ordered MgSe₀.₅Te₀.₅ (I4̄2d), +0.75% biaxial strain in the (100) plane; HSE06; calculated lowest direct band-gap energy E_dir 3.207 eV
SnO₂ (Pmn2₁); PBEsol (remark: doubtful); direction-averaged optical dielectric constant 5.638; long-wavelength index of refraction (isotropic average) 2.374; vs measured: SnO2 (P42/mnm): electronic permittivity = 4.05 (average over crystal directions), refractive index = 1.997 (at 589 nm)
MnP-type PtSi, -1% uniaxial strain along [001]; r²SCAN (remark: without LO-TO splitting); highest Γ-point phonon frequency 414 cm^-1
CsGaSe2 (C2/c); MACE-MPA-0 (machine-learned potential); V/N 36.7 Å³/atom
LaPt₄Pd (F4̄3m); r²SCAN; lattice constant a 7.593 Å; volumetric mass density 15.56 g cm⁻³; mean nearest-neighbour (NN) spacing 2.833 Å
Y2Sc2GaN5 (Immm), on the lattice of Y2Sc2InN5; RS-DDH; calculated lowest direct band-gap energy E_dir 1.623 eV
KYIn₂I₂Cl₄ (P1); PBEsol (remark: doubtful: the cell and its end members may not have kept one structure); ΔH_mix relative to KYIn₂Cl₆ (R3) and KYIn₂I₆ (R3) 4.424 meV/atom
Cs₂CaICl₃ (Immm); r2SCAN+D3(BJ); reciprocal of the direction-averaged inverse hole effective mass 1.736 mₑ; largest normal-mode wavenumber at the simulation cell's Brillouin-zone center 271.7 cm^-1